K2UTiO6 [#225] was studied in DFT-HSE06, where its computed band gap equals 3.5 eV.
Within DFT-HSE06, Pa2PoO7 [#166] is found to have a computed band gap of 4.5 eV.
Y3CmZr4O14 [R-3m] was studied in DFT-HSE06, where its computed band gap equals 4.0 eV.
Within DFT-HSE06, Ni2In-type SrF2 is found to have a computed band gap of 8.3 eV.
Within DFT-r2SCAN, ZrRh3Ge2 [P63/mmc] is found to have a computed band gap of 0.0 eV.
Within DFT-HSE06, TlSrPuBr6 [#163] is found to have a computed band gap of 3.4 eV.
Within DFT-r2SCAN, Tl2Hg3F8 [#12] is found to have a computed band gap of 2.1 eV.
Ac2OTe2 [#72] was studied in r2SCAN+rVV10, where its computed band gap equals 0.9 eV.
Within r2SCAN+rVV10, Na3Sr3Sb2P [P-62m] is found to have a computed band gap of 1.6 eV.
C7H11N3O5 [P21] was studied in DFT-HSE06, where its computed band gap equals 6.1 eV.
InBr [#63] was studied in r2SCAN+rVV10, where its computed band gap equals 1.0 eV. Experiment gives InBr (Cmcm) a band gap of 2.13 eV (single crystal, 2 K, wavelength-modulated absorption).
CrMnAs2 [#58] was studied in DFT-HSE06, where its computed band gap equals 0.0 eV.
C24H20Br2N2O4 [P-1] was studied in DFT-HSE06, where its computed band gap equals 5.0 eV.
C14H22Cd2N6O12 [#2] was studied in DFT-HSE06, where its computed band gap equals 4.7 eV.
Within r2SCAN+rVV10, Ag2PuI6 [#146] is found to have a computed band gap of 0.1 eV.
Within GW (G0W0 from r2SCAN), HfGe2O6 [#15] is found to have a computed band gap of 7.0 eV.